{"compound": "Li1 Pb1 Pd2", "space_group": "Fm-3m", "method": "r²SCAN", "V/N [Å³/atom]": 16.6, "expt.": "volume = 16.26 Å³/atom (diffraction)"}
{"compound": "Bi1 Li2 Nb1 O6", "space_group": "R3", "system": "at the lattice parameters of Li2TaNbO6", "method": "GGA-PBEsol", "theoretical energy gap [eV]": 1.67}
{"compound": "O6 Sn1 Sr2 Zr1", "space_group": "Fm-3m", "method": "GGA-PBEsol", "mass density [g/cc]": 5.811, "mean nearest-neighbour distance [Å]": 2.212, "length of lattice vector a [Å]": 8.193, "shortest Sn–X distance (X any atom) [Å]": 2.039}
{"compound": "Cl1 I2 Rb1 Sn1", "space_group": "P4/mmm", "system": "under 4 GPa pressure", "method": "GGA-PBE", "length of lattice vector a [Å]": 5.949, "c-axis lattice parameter [Å]": 5.271, "mass density [g/cc]": 4.392, "mean nearest-neighbour distance [Å]": 3.039}